1. C14 TaCo₂ [P6₃/mmc]: DFT-PBEsol volume 12.2 Å³ per atom [measured: TaCo2 (Fd-3m): volume = 12.59 Å³/atom (diffraction)]
2. zinc-blende tin carbide [F-43m]: DFT-PBE volume 16.5 Å³ per atom
3. intermetallic Ni₂Al₅ [C2/m]: PET-OMat-S (machine-learned potential) volume 14.0 Å³ per atom
4. rhombohedral bismuth selenide [R-3m]: DFT (LDA) volume 27.2 Å³ per atom [measured: volume = 28.38 Å³/atom (diffraction)]
5. intermetallic MoFe [Cmme]: DFT-PBEsol volume 13.3 Å³ per atom
6. barium zirconium germanide (BaZrGe₂) [Pmn2₁]: DFT (LDA) volume 22.9 Å³ per atom
7. 2H-molybdenum ditelluride [P6₃/mmc]: rev-vdW-DF2 volume 25.5 Å³ per atom [measured: volume = 24.96 Å³/atom (diffraction)]
8. cadmium mercury zinc telluride (CdHg₇Zn₂Te₁₀) [P1]: DFT-PBEsol volume 33.1 Å³ per atom